Calculated properties

We ran DFT (PBEsol) on Hg2CdTe3 (P3m1) and found that its calculated density is 7.194 g cm⁻³, its average nearest-neighbor distance ⟨dNN⟩ is 2.817 Å, its unit-cell edge length a is 4.606 Å, its c lattice constant is 11.26 Å and its mean distance between the cadmium site and the 4 closest atoms is 2.815 Å.
We ran DFT (LDA) on CaMgMn2Bi4 (Pmm2) (remark: doubtful) and found that its density of states within about 0.2 eV of the Fermi energy is 0.505 states/eV per atom.
We ran hybrid DFT (HSE06) on ScTlS2 (P63/mmc) (+1.2% biaxial strain parallel to (10-10)) and found that its calculated Eg^dir is 2.768 eV.
When Lu2CrN2O2 (P-6m2) (at 3 GPa) is calculated with DFT (PBEsol), the net magnetic moment μ is 0.2 Bohr magnetons per atom.
When monoclinic GaAlO3 (-1.5% [010] uniaxial strain) is calculated with PBE0@PBE, the calculated Eg^dir is 5.861 eV. When GaAlO3 (alloy, R-3c) is measured, the band gap is 6.45 eV (film, XPS energy-loss onset).
When Sr2GaTaO6 (Fm-3m) (+2% biaxial strain parallel to (110)) is calculated with PET-OMat-S (machine-learned potential), the lowest q = 0 optical phonon frequency ν_opt (minus sign if imaginary) is -104.8 cm^-1.
When VAl3O6 (Pc) is calculated with PBE+U, the unit-cell edge length a is 5.271 Å, the b lattice parameter is 4.906 Å, the c lattice constant is 7.199 Å and the lattice angle β of the conventional cell is 95.60 °.
We ran DFT (LDA) on LuGa2AlSe6 (R3) and found that its hole effective mass (harmonic mean over directions) is 0.762 m0.
We ran DFT (PBEsol) on ordered InP0.6As0.4 (R3m) (-2.4% biaxial strain parallel to (0001)) and found that its strain perpendicular to the (0001) plane is 1.508 %.
We ran rSCAN on ordered Sn0.75Ge0.25O (Cm) and found that its calculated Eg^dir is 1.984 eV.
We ran GFN1-xTB (tight binding) on SnSi5C6 (P3m1) (-3% [1-100] uniaxial strain) and found that its electron effective mass m* is 0.70 m0.
When LaOI (P4/nmm) is calculated with GW (G0W0@PBE), the calculated Eg^dir is 5.417 eV. Experimentally, it has an optical gap of 4.82 eV (powder, diffuse reflectance edge).